First-principles data

Task: estimate the non-SCC DFTB (tight binding) result for α-quartz silicon dioxide (P3$_{2}$21, no. 154) (+0.75% [0001] uniaxial strain).
Answer: E$_{strain}$ 0.147 meV/atom and applied uniaxial stress (σ > 0 for tension) 0.509 GPa

Task: estimate the PBEsol result for the copper fluoride Cu$_{2}$F$_{3}$ (R$\bar{3}$c, no. 167).
Answer: magnetization M 0.20 Bohr magnetons per atom

Task: estimate the PBE+D3(BJ) result for the hafnium zirconium vanadium telluride HfZrVTe$_{6}$ (P3m1, no. 156) (+1.5% [1$\bar{1}$00] uniaxial strain) (remark: doubtful).
Answer: E$_{strain}$ 0.913 meV/atom

Task: estimate the PBEsol result for the magnesium manganese telluride MgMnTe$_{2}$ (Cm, no. 8) (+2.25% [001] uniaxial strain).
Answer: longest Te–neighbour distance in the first coordination sphere 2.821 angstrom and average strain perpendicular to the loading direction -0.768 %

Q: What does PBE give for Ca3NiReSe7 (I4mm) (at 4.5 GPa)?
A: The density of states within about 0.4 eV of the Fermi energy is 0.538 states/eV per atom.

Task: estimate the TPSS result for the yttrium gallium nitride YGaN$_{2}$ (R$\bar{3}$m, no. 166).
Answer: hole effective mass m$_{h}$* harmonically averaged over directions 0.648 m0, second-order elastic constant C$_{11}$ 305.6 GPa, second-order elastic constant C$_{12}$ 140.8 GPa, second-order elastic constant C$_{13}$ 95.53 GPa and second-order elastic constant C$_{33}$ 331.4 GPa

Q: What does r²SCAN give for Ta2NbV3N6 (P-6) (+1% biaxial strain in the (0001) plane)?
A: The out-of-plane strain ε$_{⊥}$ for the (0001) orientation is -0.444 %.

Task: estimate the PBEsol result for Ge$_{3}$Si (R3m, no. 160) ((0001) in-plane biaxial strain of -2.25%, no out-of-plane cell relaxation).
Answer: E$_{strain}$ 14.74 meV/atom and average in-plane stress (σ$_{xx}$ + σ$_{yy}$)/2 (tensile > 0) -4.879 GPa

Q: What does vdW-DF give for the scandium aluminum gallium nitride ScAlGa$_{2}$N$_{4}$ (R3m, no. 160) (-0.8% biaxial strain parallel to (0001))?
A: The E$_{strain}$ is 2.147 meV/atom and the average in-plane stress (σ$_{xx}$ + σ$_{yy}$)/2 (tensile > 0) is -4.242 GPa.

Task: estimate the PBEsol result for MgSn intermetallic (R$\bar{3}$m, no. 166).
Answer: density of states within about 0.2 eV of the Fermi energy 0.315 states/eV per atom and ⟨v$_{F}$⟩ 12.88 10⁵ m/s

Q: What does PBE0 give for In$_{2}$AsP (P$\bar{4}$m2, no. 115)?
A: The calculated direct band gap is 1.284 eV.

In experiments on Ga2Pt (Fm-3m), the volume is 17.21 Å³/atom (diffraction).
Task: estimate the PBE result for fluorite-type Ga$_{2}$Pt (Fm$\bar{3}$m, no. 225).
Answer: V/N 18.1 A^3/atom

Q: What does revPBE give for Fe$_{3}$Co$_{4}$ intermetallic (R$\bar{3}$m, no. 166)?
A: The density of states within about 0.2 eV of the Fermi energy is 1.590 states/eV per atom.

Q: What does TPSS give for the magnesium zirconium nitride Mg$_{4}$ZrN$_{4}$ (P$\bar{4}$3m, no. 215)?
A: The hole effective mass m$_{h}$* harmonically averaged over directions is 1.226 m0.

Task: estimate the PBE result for the zirconium titanium carbide Zr$_{2}$TiC$_{3}$ (I4/mmm, no. 139).
Answer: V/N 12.2 A^3/atom

Q: What does r²SCAN give for Pr3CdC (Pm-3m) (on the lattice of Pr3AlC)?
A: The density of states within about 0.2 eV of the Fermi energy is 3.026 states/eV per atom, the spin polarization ratio near the Fermi energy is 74.84 % and the highest spin moment of any atom is 2.104 μB.

Q: What does LDA give for CdI2-type vanadium dichloride (P$\bar{3}$m1, no. 164) (remark: not the ground state)?
A: The V/N is 19.4 A^3/atom.

Q: What does MACE-MPA-0 (machine-learned potential) give for SiGe$_{7}$ (Pmm2, no. 25) (+0.5% biaxial strain parallel to (001))?
A: The V/N is 23.3 A^3/atom.

Q: What does PBEsol give for InScGaAlO6 (R3) (+1.5% uniaxial strain along [0001], other dimensions held) (remark: doubtful)?
A: The hole effective mass m$_{h}$* harmonically averaged over directions is 3.304 m0.

Task: estimate the PBE result for DyTaO4 (P2/c).
Answer: ⟨d$_{NN}$⟩ (Dy site, 8-fold coordination) 2.406 angstrom

Q: What does PBEsol give for nickel(II) oxide (NiO) (P4$_{2}$/mmc, no. 131) (+1% [100] uniaxial strain)?
A: The E$_{strain}$ is 0.624 meV/atom and the applied uniaxial stress (σ > 0 for tension) is 2.280 GPa.

Task: estimate the r²SCAN result for V3O5F (Pc).
Answer: highest spin moment of any atom 1.740 μB

Q: What does HSE06@PBE give for the barium aluminum hafnium oxide BaAl$_{2}$HfO$_{6}$ (R32, no. 155)?
A: The calculated direct band gap is 5.094 eV.

Task: estimate the r²SCAN result for the copper indium tin oxide CuIn$_{2}$SnO$_{6}$ (P$\bar{6}$m2, no. 187) (P = 10 GPa).
Answer: highest spin moment of any atom 0.715 μB